DFT results

Within hybrid DFT (HSE06), cubic MgZnIn2F6 [#225] is found to have a volume of 14.1 Å³ per atom.
Within DFT (PBEsol), tetragonal Rb2AuH5 [#107] (biaxial ε∥ = +3.6%, (001) plane) is found to have a volume of 20.1 Å³ per atom.
monoclinic RbBe2F5 [#5] was studied in DFT (r2SCAN), where its volume equals 14.0 Å³ per atom. As measured, RbBe2F5 (P1) has a volume of 14.31 Å³/atom (diffraction).
Within hybrid DFT (HSE06), rhombohedral Ge4SnSSe4 [#160] (uniaxial [1-100] strain of +1.5%) is found to have a volume of 23.8 Å³ per atom.
Within DFT (LDA), cubic CaMgZnAl [#216] (P = 4.5 GPa) is found to have a volume of 18.3 Å³ per atom.
orthorhombic YTi2Ir2 [#69] was studied in hybrid DFT (HSE06), where its volume equals 19.1 Å³ per atom.
tetragonal TaPt [#129] (biaxial ε∥ = +1.5%, (100) plane) was studied in r2SCAN+D3(BJ), where its volume equals 16.7 Å³ per atom.
Within DFT (PBEsol), tetragonal WNi3Cd2 [#123] is found to have a volume of 13.9 Å³ per atom.
Within DFT (r2SCAN), orthorhombic ZrTi2Pd3Zn6 [#44] is found to have a volume of 15.0 Å³ per atom.
Within DFT (r2SCAN), Ti2Nb2VFe [C2/m] is found to have a volume of 16.0 Å³ per atom.
rhombohedral Hf2V3Co [#166] was studied in MACE-MPA-0 (machine-learned potential), where its volume equals 15.6 Å³ per atom.
Within HSE06+D3, orthorhombic LuScS2Br2 [#25] is found to have a volume of 27.8 Å³ per atom.